First-principles data

K2As (P42/mnm)
functional: hybrid DFT (HSE06)
computed energy band gap: 1.01 eV

barium chromate(VI) (P21/m, No. 11), nonmagnetic calculation
functional: DFT (PBE)
computed energy band gap: 2.87 eV
expt.: BaCrO4 (Pnma): band gap = 2.6 eV

hexagonal Dy(OH)3 (P63/m)
functional: hybrid DFT (HSE06)
remark: 4f levels left out
computed energy band gap: 5.59 eV

Ta3BeB5 (R32)
functional: DFT (r2SCAN)
computed energy band gap: 0.00 eV

V3O5F (Pc, No. 7)
functional: r²SCAN+U+rVV10
computed energy band gap: 0.53 eV

Cs3SeS2 (P2/m, No. 10)
functional: hybrid DFT (HSE06)
computed energy band gap: 2.32 eV

Cs2CaBr4 (I4/mmm, No. 139)
functional: hybrid DFT (HSE06)
computed energy band gap: 5.51 eV

YHS (P-6m2, No. 187)
functional: r²SCANh
computed energy band gap: 2.69 eV

CeFeSi3 (I4mm)
functional: DFT (r2SCAN)
computed energy band gap: 0.00 eV

CaAc2S4 (Pbam, No. 55)
functional: DFT (r2SCAN)
computed energy band gap: 1.97 eV

BaHgS2 (R-3m)
functional: hybrid DFT (HSE06)
computed energy band gap: 3.34 eV

CdAlCl4 (P-3, No. 147)
functional: hybrid DFT (HSE06)
computed energy band gap: 3.77 eV

La2MnAlO6 (I4/mmm, No. 139)
functional: hybrid DFT (HSE06)
computed energy band gap: 2.99 eV

lutetium oxide fluoride (P4/nmm, No. 129)
functional: hybrid DFT (HSE06)
computed energy band gap: 6.30 eV

K3MnH5 (I4/mcm)
functional: hybrid DFT (HSE06)
computed energy band gap: 4.13 eV

dichromium pentoxide (C2/m, No. 12)
functional: hybrid DFT (HSE06)
computed energy band gap: 3.19 eV

potassium metaborate (Cmc21, No. 36)
functional: hybrid DFT (HSE06)
computed energy band gap: 5.99 eV

LiYSe2 (I41/amd, No. 141)
functional: hybrid DFT (HSE06)
computed energy band gap: 2.38 eV

K2ZnTe2 (Ibam, No. 72)
functional: hybrid DFT (HSE06)
computed energy band gap: 2.89 eV
expt.: band gap = 3.0 eV (powder, optical)

Fr2PbF4 (Fd-3m, No. 227)
functional: hybrid DFT (HSE06)
computed energy band gap: 5.45 eV

CsSiBO4 (Pna21, No. 33)
functional: r²SCAN0
computed energy band gap: 8.32 eV

Bi2CdS4 (C2/m, No. 12)
functional: hybrid DFT (HSE06)
computed energy band gap: 1.98 eV

Bi4Te3S3 (R3m)
functional: hybrid DFT (HSE06)
computed energy band gap: 0.75 eV
expt.: Bi2Te1.5S1.5 (alloy, R-3m): band gap = 0.2 eV (ARPES at 10-80 K)

AuInSe2 (Ibam, No. 72)
functional: r²SCAN+rVV10
computed energy band gap: 1.56 eV